Simulation summary

Within GGA-PBEsol, La4BiSbO4 in Cmmm is found to have a volume per atom of 23 Å³ per atom.

Within r²SCAN, La3Zn2Sn2 in Immm is found to have a volume per atom of 29 Å³ per atom.

Within GAM, RbScGeCl6 in P312 (-2.25% biaxial strain in the (10-10) plane) is found to have a volume per atom of 31 Å³ per atom.

AlB5N6 in P3m1, trigonal (under 5 GPa pressure) was studied in GFN1-xTB (tight binding), where its volume per atom equals 7 Å³ per atom.

Experiment gives GaN (P63mc) at ambient pressure a volume of 11.52 Å³/atom (diffraction). GaN in R3m, rhombohedral (under 2.5 GPa pressure) was studied in Tersoff (force field), where its volume per atom equals 11 Å³ per atom.

Within r²SCAN, Al4AsSbBi2 in P2/m, monoclinic (under 1.5 GPa pressure) is found to have a volume per atom of 23 Å³ per atom.

Au6Sb3TeSe2 in Cm was studied in PET-OMAD-S (machine-learned potential), where its volume per atom equals 22 Å³ per atom.

Experimentally, Li3Tl (Fm-3m) at ambient pressure has a volume of 18.55 Å³/atom (diffraction). Li3Tl in Fm-3m, cubic (under 4.5 GPa pressure) was studied in PET-OMAD-S (machine-learned potential), where its volume per atom equals 16 Å³ per atom.

Within PET-MAD-S 1.6 (machine-learned potential), Cd3ZnTe4 in Pmm2, orthorhombic is found to have a volume per atom of 33 Å³ per atom.

Within rMS-RPBEl, YNi2SiP in Fmm2 is found to have a volume per atom of 14 Å³ per atom.

Within GGA-PBEsol, Al3PAs2 in P3m1, trigonal (+1.6% (0001) biaxial strain) is found to have a volume per atom of 23 Å³ per atom.

Within LDA, Ba2BiTaO6 in C2/m, monoclinic is found to have a volume per atom of 15 Å³ per atom.

As measured, unstrained SiO2 (P3221) has a volume of 12.56 Å³/atom (diffraction). beta-cristobalite SiO2 in I-42d (+3% uniaxial strain along [100]) was studied in non-SCC DFTB (tight binding), where its volume per atom equals 15 Å³ per atom.

Within PET-OMat-S (machine-learned potential), HfCo2Au in P4/mmm, tetragonal is found to have a volume per atom of 14 Å³ per atom.

In experiments on MgNb2O6 (Pbcn), the volume is 11.31 Å³/atom (diffraction). Within MACE-MPA-0 (machine-learned potential), MgNb2O6 in C2/m, monoclinic is found to have a volume per atom of 13 Å³ per atom.

Within PET-OMat-S (machine-learned potential), Ni4Al in I4/m, tetragonal is found to have a volume per atom of 11 Å³ per atom.

Within GGA-PBEsol, MgScRu in P-62m, hexagonal is found to have a volume per atom of 17 Å³ per atom.

VCuPd2 in I-4m2 was studied in r²SCAN, where its volume per atom equals 14 Å³ per atom.

BaRhIrGa2 in I-4m2, tetragonal was studied in GGA-PBEsol, where its volume per atom equals 20 Å³ per atom.

Within LDA, Ga2AlPTe3 in Cm, monoclinic is found to have a volume per atom of 27 Å³ per atom.

InSbS3 in C2/m, monoclinic (-1% (100) biaxial strain) was studied in LDA, where its volume per atom equals 23 Å³ per atom.

Within PET-MAD-S 1.6+D3(BJ) (machine-learned potential), CdZn4Se2Te3 in R3m is found to have a volume per atom of 27 Å³ per atom.

ZrCuSn in P-6m2, hexagonal was studied in GGA-PBEsol, where its volume per atom equals 18 Å³ per atom.

NiBiIn4 in P4/mmm, tetragonal was studied in PET-OMat-S (machine-learned potential), where its volume per atom equals 26 Å³ per atom.